Computed values

We ran PET-MAD-S 1.6 (machine-learned potential) on Ca3MgCdAl (I4/mmm) and found that its mean atomic volume is 28.0 Å³/atom.
When MgSiO3 (C2/m) (under biaxial strain of +2.4% in the (001) plane) is calculated with optB88-vdW, the mean atomic volume is 10.7 Å³/atom. When unstrained MgSiO3 (Pbca) is measured, the volume is 10.41 Å³/atom (diffraction).
When RbNaBr2 (P4/nmm) is calculated with PET-MAD-S 1.6 (machine-learned potential), the mean atomic volume is 36.5 Å³/atom.
We ran HISS on Ga7P2As5 (R3m) and found that its mean atomic volume is 21.7 Å³/atom.
When MgTi2Mo (P4/mmm) is calculated with hybrid DFT (HSE06), the mean atomic volume is 17.7 Å³/atom.
When HgTe (F-43m) is calculated with PET-OMAD-S (machine-learned potential), the mean atomic volume is 34.7 Å³/atom. Experimentally, it has a volume of 34.01 Å³/atom (diffraction).
We ran SevenNet-0 (machine-learned potential) on InAlP2 (P-4m2) (at p = 1 GPa) and found that its mean atomic volume is 23.0 Å³/atom.
When Y2Ga3N5 (Imm2) is calculated with hybrid DFT (HSE06), the mean atomic volume is 12.7 Å³/atom.
We ran DFT (r2SCAN) on PtAuAl4 (P4/mmm) and found that its mean atomic volume is 17.7 Å³/atom.
We ran DFT (PBEsol) on MgZnCd2Se4 (Cm) and found that its mean atomic volume is 26.1 Å³/atom.
We ran DFT (LDA) on PtCd3 (Pmmm) and found that its mean atomic volume is 17.5 Å³/atom.
We ran PET-OMAD-S (machine-learned potential) on CuInSe2 (P-4m2) and found that its mean atomic volume is 24.1 Å³/atom. In the lab, CuInSe2 (I-42d) shows a volume of 24.29 Å³/atom (diffraction).